Q: What does DFT (PBEsol) give for SiGe [Pmna] (-1% biaxial strain in the (001) plane) (remark: without LO-TO splitting)?
A: The highest-frequency Γ mode without LO–TO splitting is 496 cm^-1.
Experiment gives Si0.5Ge0.5 (diamond-type random alloy, Fd-3m) a highest zone-centre phonon of 490 cm⁻¹ (film, 300 K, Raman scattering).

Q: What does optB88-vdW give for Ta4AlTe8 [F-43m] (remark: doubtful: it includes the strain energy of another functional's geometry)?
A: The enthalpy of formation is -0.32 eV/atom.

Q: What does DFT-LDA give for ZnSnAs2 [R3m]?
A: The enthalpy of formation is -0.12 eV/atom.
In the lab, ZnSnAs2 (I-42d) shows a formation enthalpy of -58.6 kJ/mol, or -0.152 eV/atom.

Task: estimate the GW (G₀W₀@PBE) result for GeSiO4 [Cmmm] (-0.8% uniaxial strain along [100]).
Answer: theoretical energy gap 5.61 eV

Q: What does DFT (PBEsol) give for TaNbC2 [P4/mmm] (+0.75% uniaxial strain along [110]) (remark: without LO-TO splitting)?
A: The highest-frequency Γ mode without LO–TO splitting is 620 cm^-1.

Q: What does DFT-LDA give for Pb2ZrTiO6 (PZT 50/50) [Amm2] (+2% uniaxial strain along [010]) (remark: doubtful)?
A: The harmonic average of the effective mass of holes over crystal directions is 0.590 m0.

Q: What does DFT (PBEsol) give for AlBN2 [P3m1] (+2.4% uniaxial strain along [0001], other dimensions held)?
A: The strain energy per atom is 9.118 meV per atom and the uniaxial stress (tension positive) is 14.72 GPa.

Task: estimate the r2SCAN meta-GGA result for In3SbP2 [I-4m2] (-1% biaxial strain in the (110) plane).
Answer: V/N 28.4 Å³ per atom

Q: What does DFT (PBE) give for PbSiC2 [P3m1] (-0.5% biaxial strain in the (10-10) plane)?
A: The lowest optical phonon frequency at Γ (imaginary shown as negative) is 136.3 cm^-1.

Q: What does PET-MAD-S 1.6+D3(BJ) (machine-learned potential) give for 3R-indium monoselenide?
A: The lowest optical phonon frequency at Γ (imaginary shown as negative) is 36.40 cm^-1.

Task: estimate the PBEsol+D3(BJ) result for a sheet of CuI (-1.5% uniaxial strain in its plane, at right angles to a shortest lattice vector).
Answer: theoretical energy gap 2.05 eV

Task: estimate the DFT (PBEsol) result for LaHg2 [P6/mmm] (remark: without LO-TO splitting).
Answer: highest-frequency Γ mode without LO–TO splitting 118 cm^-1

Task: estimate the r2SCAN meta-GGA result for ThCN [C2/m] (-2% biaxial strain in the (100) plane).
Answer: longest C–X distance (X = first-shell neighbor) 1.251 Å and out-of-plane strain normal to (100) 1.572 %

Q: What does BLYP+D3 give for Al2InGaO6 [R3] (at 2 GPa)?
A: The V/N is 10.2 Å³ per atom.

Task: estimate the r2SCAN meta-GGA result for PbGe11 [P3m1].
Answer: average DOS within approximately ±0.4 eV of the Fermi level 0.090 states/eV per atom, G_Hill 43.75 GPa, E_VRH 106.8 GPa, elastic constant C11 127.7 GPa, elastic constant C12 37.02 GPa and elastic constant C13 23.40 GPa

Q: What does DFT (PBEsol) give for Ti3VO8 [C2/m]?
A: The enthalpy of formation is -2.94 eV/atom.

Q: What does PET-OMAD-S (machine-learned potential) give for hexagonal-diamond Ge [P63/mmc] (-2.25% uniaxial strain along [11-20])?
A: The V/N is 22.5 Å³ per atom.
In experiments on unstrained Ge (Fd-3m), the volume is 22.63 Å³/atom (diffraction).

Task: estimate the DFT (PBE) result for Cu3Al [P4/mmm] (-3% uniaxial strain along [001]).
Answer: V/N 12.6 Å³ per atom

Q: What does SCAN give for WMoNi5Ir [Amm2] (remark: doubtful: it includes the strain energy of another functional's geometry)?
A: The enthalpy of formation is -0.09 eV/atom.

Q: What does r2SCAN meta-GGA give for BaPbZr2O6 [Fm-3m]?
A: The theoretical Eg (direct) is 3.560 eV.

Task: estimate the SevenNet-l3i5 (machine-learned potential) result for Sr2LaTaO6 [R-3].
Answer: G_Hill 46.37 GPa, E_VRH 122.7 GPa, elastic constant C11 205.4 GPa, elastic constant C12 97.38 GPa, elastic constant C13 68.13 GPa and elastic constant C33 172.1 GPa

Q: What does DFT (PBEsol) give for Tl2SnSe3 [P-1] (on the lattice of K2SnSe3)?
A: The theoretical Eg (direct) is 1.101 eV.
When unstrained Tl2SnSe3 (Pnma) is measured, the band gap is 1.3 eV.

Task: estimate the r2SCAN+D3(BJ) result for ScSbSeTe2 [P21/m] (-4.5% biaxial strain in the (001) plane, other dimensions held) (remark: doubtful).
Answer: conduction-band effective mass 0.62 m0

Q: What does DFT (PBE) give for MoNiSi [F-43m]?
A: The ρ_calc is 6.901 g/cm3, the mean nearest-neighbour (NN) spacing is 2.426 Å, the a-axis length is 5.603 Å and the avg. NN distance at the Ni site (8 neighbors) is 2.426 Å.